compound	space group	theory	formation energy [eV/atom]	expt.
Na2PO3	C2/m	HSE06	-2.18	-
L21 Co$_{2}$GeMn	-	r2SCAN	-0.27	formation enthalpy = -127 kJ/mol (give or take 0.031, at 298 K, by direct synthesis calorimetry)
monoclinic S$_{6}$Sn$_{5}$	C2/m	r2SCAN+rVV10	-0.44	-
trigonal Be$_{2}$F$_{8}$Rb$_{3}$Tl	P$\bar{3}$m1	r2SCAN0	-3.16	-
InNaO$_{6}$Si$_{2}$ pyroxene	-	r2SCAN+rVV10	-2.69	-
orthorhombic AlB$_{2}$Co$_{2}$	Cmmm	r2SCAN	-0.26	-
tetragonal LiNpSb$_{2}$	P4/nmm	r2SCAN	-0.82	-
monoclinic ordered Bi$_{2}$Te$_{2.5}$S$_{0.5}$	Cm	r2SCAN+rVV10	-0.28	-
monoclinic GeNa$_{3}$O$_{12}$Si$_{3}$Ta	Cc	r2SCAN	-2.65	-
tetragonal MnSiTb	P4/nmm	r2SCAN	-0.67	-
monoclinic Ga$_{5}$P$_{3}$Te$_{3}$	Cm	r2SCAN	-0.38	-
trigonal Mg$_{2}$O$_{3}$Zn	P$\bar{3}$m1	vdW-DF3-opt2	-2.44	-
trigonal In$_{2}$O$_{9}$Sc$_{4}$	P$\bar{3}$c1	r2SCAN	-3.14	-
rhombohedral CSc$_{5}$	R$\bar{3}$m	r2SCAN	-0.25	-
cubic Er$_{3}$Ga$_{5}$O$_{12}$	Ia$\bar{3}$d	HSE06+D3	-2.78	-
Y2Ni2In	Cmmm	r2SCAN	-0.54	-
orthorhombic ordered Mg$_{0.25}$Cd$_{0.75}$Te	Amm2	r2SCAN+rVV10	-0.64	-
monoclinic hafnium oxide	-	r2SCAN+U	-3.90	formation enthalpy = -1145 kJ/mol (298 K, Barin thermochemical tables)
orthorhombic Ir$_{2}$Mo	Immm	r2SCAN	-0.24	-
tetragonal AgF$_{8}$LaSr$_{2}$	I4/mmm	r2SCAN	-3.81	-
Fe5Al4Si	R-3m	revTPSS	-0.38	-
monoclinic K$_{3}$O$_{4}$Sb	P2/c	r2SCANh	-1.69	-
rhombohedral Ba$_{2}$BrCuO$_{2}$	R$\bar{3}$m	HSE06	-2.17	-
wurtzite-stannite copper zinc silicon sulfide	-	HSEsol	-0.73	-
La4O4SeS2	Amm2	r2SCAN	-3.14	-
CuCoBr4	P2/m	r2SCAN	-0.52	-
cubic Nb$_{2}$WZr	Fm$\bar{3}$m	r2SCAN	0.09	-
AgGe3Te4	Pm	r2SCAN	-0.03	-
orthorhombic RuTa$_{6}$W$_{5}$	Immm	r2SCAN+rVV10	-0.19	-
orthorhombic GeHfRh	Pnma	r2SCAN	-0.95	-
orthorhombic Au$_{3}$BaZn$_{2}$	Cmcm	r2SCAN	-0.58	-
Cu2HgSiSeS3	Cm	r2SCAN+rVV10	-0.46	-